Simulation summary

[HSEsol] Y2RuCoZn [Imm2]: mean density of states in a window of roughly ±0.2 eV centred on E_F = 0.444 states/eV per atom
[WC] ZrNbCO [P4/mmm], on the lattice of ZrNbCN: mean density of states in a window of roughly ±0.2 eV centred on E_F = 0.388 states/eV per atom, average Fermi velocity = 7.480 10⁵ m/s
[HSEsol] ordered Hf0.5Ti0.5TaN [Pm, no. 6]: mean density of states in a window of roughly ±0.2 eV centred on E_F = 0.208 states/eV per atom
[HSE06] Mo1 Zr5 [C2/m, no. 12]: mean density of states in a window of roughly ±0.2 eV centred on E_F = 0.909 states/eV per atom, G_Hill = 47.92 GPa, Young's modulus (Voigt–Reuss–Hill average) = 123.6 GPa, polycrystalline Poisson's ratio ν (Hill average) = 0.289, longitudinal sound velocity v_l (polycrystalline) = 4.819 km s⁻¹, S-wave velocity of the polycrystalline material = 2.623 km s⁻¹
[HISS] Pd1 Pt1 Zn1 [I4mm, no. 107]: mean density of states in a window of roughly ±0.2 eV centred on E_F = 0.253 states/eV per atom, average Fermi velocity = 11.60 10⁵ m/s
[r²SCAN] ordered LaTa0.5Nb1.5Rh2 [C222, no. 21]: mean density of states in a window of roughly ±0.2 eV centred on E_F = 0.605 states/eV per atom
[PBEsol] B4 In1 P4 Sb1 [Imm2, no. 44]: mean density of states in a window of roughly ±0.2 eV centred on E_F = 0.108 states/eV per atom, G_Hill = 78.23 GPa, Young's modulus (Voigt–Reuss–Hill average) = 194.1 GPa, polycrystalline Poisson's ratio ν (Hill average) = 0.241, Vickers hardness predicted by an empirical model = 11.81 GPa, longitudinal sound velocity v_l (polycrystalline) = 7.149 km s⁻¹
[vdW-DF3-opt2] Cu1 Hf1 Ti1 [P4/nmm, no. 129]: mean density of states in a window of roughly ±0.2 eV centred on E_F = 0.622 states/eV per atom
[PBEsol] Ni3 Ru1 [I4/mmm, no. 139]: mean density of states in a window of roughly ±0.2 eV centred on E_F = 1.548 states/eV per atom, average Fermi velocity = 2.133 10⁵ m/s, G_Hill = 117.7 GPa, Young's modulus (Voigt–Reuss–Hill average) = 307.4 GPa, second-order elastic constant C11 = 363.6 GPa, second-order elastic constant C12 = 219.6 GPa
[r2SCAN+SOC] Ag1 La2 Si1 [Pmmm, no. 47]: mean density of states in a window of roughly ±0.2 eV centred on E_F = 0.683 states/eV per atom, average Fermi velocity = 3.622 10⁵ m/s
[PBEsol] half-Heusler ZnNiSb: mean density of states in a window of roughly ±0.2 eV centred on E_F = 0.372 states/eV per atom, average Fermi velocity = 8.575 10⁵ m/s, free-carrier plasma energy averaged over all directions = 6.718 eV, direction-averaged ρλ = 9.778 10⁻¹⁶ Ω m²
[WC] Ca1 Ge1 La2 N1 [P4/mmm, no. 123], on the lattice of CaLa2SnN: mean density of states in a window of roughly ±0.2 eV centred on E_F = 0.500 states/eV per atom
[r²SCAN] CoPt2Sn [P4/mmm], on the lattice of RhPt2Sn: mean density of states in a window of roughly ±0.2 eV centred on E_F = 0.395 states/eV per atom, average Fermi velocity = 5.003 10⁵ m/s, DOS spin polarization near E_F = -18.82 %, highest spin moment of any atom = 1.964 μ_B
[r2SCAN+SOC] Ce1 Sc1 Si1 [I4/mmm, no. 139], -1% biaxial strain in the (001) plane: mean density of states in a window of roughly ±0.2 eV centred on E_F = 1.536 states/eV per atom, highest spin moment of any atom = 1.054 μ_B, largest magnitude of the atomic orbital moment μ_L = 0.174 μ_B; vs expt.: unstrained Ce1 Sc1 Si1 (P-1): ordered moment = 1.51 μB (for Ce, 1.5 K, neutron powder diffraction)
[BLYP] Hg4SSe2Te [P4/mmm], on the lattice of Pb4SSe2Te: mean density of states in a window of roughly ±0.2 eV centred on E_F = 0.901 states/eV per atom
[PBEsol] In1 P2 Ti4 Zn1 [P-6m2, no. 187]: mean density of states in a window of roughly ±0.2 eV centred on E_F = 0.717 states/eV per atom, G_Hill = 54.94 GPa, Young's modulus (Voigt–Reuss–Hill average) = 140.9 GPa, second-order elastic constant C11 = 163.2 GPa, second-order elastic constant C12 = 77.43 GPa, second-order elastic constant C13 = 80.12 GPa
[PBEsol] Mo3AlGa2Sb3 [Fmm2], -2.4% biaxial strain in the (100) plane: mean density of states in a window of roughly ±0.2 eV centred on E_F = 0.132 states/eV per atom, total energy per atom referenced to zero strain = 24.84 meV atom⁻¹, average in-plane normal stress (+ tensile, − compressive) = -10.47 GPa
[r²SCAN] Ge1 Sc3 Te2 [P-3m1, no. 164], on the lattice of Y3GeTe2: mean density of states in a window of roughly ±0.2 eV centred on E_F = 0.596 states/eV per atom, free-carrier plasma energy averaged over all directions = 2.799 eV, unscreened plasma energy in the basal plane = 2.916 eV, free-carrier plasma energy in the c direction = 2.548 eV, direction-averaged ρλ = 24.97 10⁻¹⁶ Ω m², basal-plane ρλ = 23.35 10⁻¹⁶ Ω m²
[HSE12s] Cu1 Y3 Zn2 [P-3m1, no. 164]: mean density of states in a window of roughly ±0.2 eV centred on E_F = 0.723 states/eV per atom
[PBEsol] YScZnAg [F-43m]: mean density of states in a window of roughly ±0.2 eV centred on E_F = 0.942 states/eV per atom, average Fermi velocity = 3.344 10⁵ m/s, free-carrier plasma energy averaged over all directions = 4.271 eV, direction-averaged ρλ = 11.59 10⁻¹⁶ Ω m²
[LDA] TiNi2 [Fd-3m], +1.6% uniaxial strain along [001]: mean density of states in a window of roughly ±0.2 eV centred on E_F = 1.333 states/eV per atom, total energy per atom referenced to zero strain = 2.094 meV atom⁻¹, axial stress under uniaxial loading (tensile positive) = 3.322 GPa
[r²SCAN] TaZrB4 [P6/mmm]: mean density of states in a window of roughly ±0.2 eV centred on E_F = 0.214 states/eV per atom, G_Hill = 229.1 GPa, Young's modulus (Voigt–Reuss–Hill average) = 539.1 GPa, second-order elastic constant C11 = 599.7 GPa, second-order elastic constant C12 = 103.5 GPa, second-order elastic constant C13 = 159.9 GPa
[r²SCAN] Cu4 Mg1 Sn1 [F-43m, no. 216]: mean density of states in a window of roughly ±0.2 eV centred on E_F = 0.142 states/eV per atom
[r²SCAN] ordered Hf0.5Zr0.5TiAs [I4mm, no. 107], at 5 GPa: mean density of states in a window of roughly ±0.2 eV centred on E_F = 0.452 states/eV per atom
[r2SCAN-L] Au2 Cu1 Zn1 [P4mm, no. 99]: mean density of states in a window of roughly ±0.2 eV centred on E_F = 0.266 states/eV per atom, average Fermi velocity = 11.56 10⁵ m/s
[PBEsol] Ag1 Cu2 In1 [Ama2, no. 40]: mean density of states in a window of roughly ±0.2 eV centred on E_F = 0.315 states/eV per atom, G_Hill = 31.33 GPa, Young's modulus (Voigt–Reuss–Hill average) = 86.35 GPa, polycrystalline Poisson's ratio ν (Hill average) = 0.378, longitudinal sound velocity v_l (polycrystalline) = 4.078 km s⁻¹, S-wave velocity of the polycrystalline material = 1.805 km s⁻¹
[rev-vdW-DF2] Ag1 B1 Te2 [C2/m, no. 12]: mean density of states in a window of roughly ±0.2 eV centred on E_F = 0.295 states/eV per atom
[PBEsol] C4 Hf1 Nb1 Si2 [P3m1, no. 156], -0.75% biaxial strain in the (0001) plane: mean density of states in a window of roughly ±0.2 eV centred on E_F = 0.384 states/eV per atom, total energy per atom referenced to zero strain = 1.562 meV atom⁻¹, average in-plane normal stress (+ tensile, − compressive) = -2.651 GPa
[HSE06] Cu1 Zn6 Zr2 [P6/mmm, no. 191], on the lattice of Zr2AgZn6: mean density of states in a window of roughly ±0.2 eV centred on E_F = 0.518 states/eV per atom
[HSE06] Pt1 S2 Sn1 Te2 [P3m1, no. 156]: mean density of states in a window of roughly ±0.2 eV centred on E_F = 0.248 states/eV per atom
[PBEsol] Au1 Ba1 [R-3m, no. 166], on the lattice of BaIr (remark: doubtful): mean density of states in a window of roughly ±0.2 eV centred on E_F = 0.716 states/eV per atom, average Fermi velocity = 2.763 10⁵ m/s, free-carrier plasma energy averaged over all directions = 1.913 eV, free-carrier plasma energy in the c direction = 2.438 eV
[r2SCAN+SOC] Ti6AuPd [Pm-3]: mean density of states in a window of roughly ±0.2 eV centred on E_F = 1.122 states/eV per atom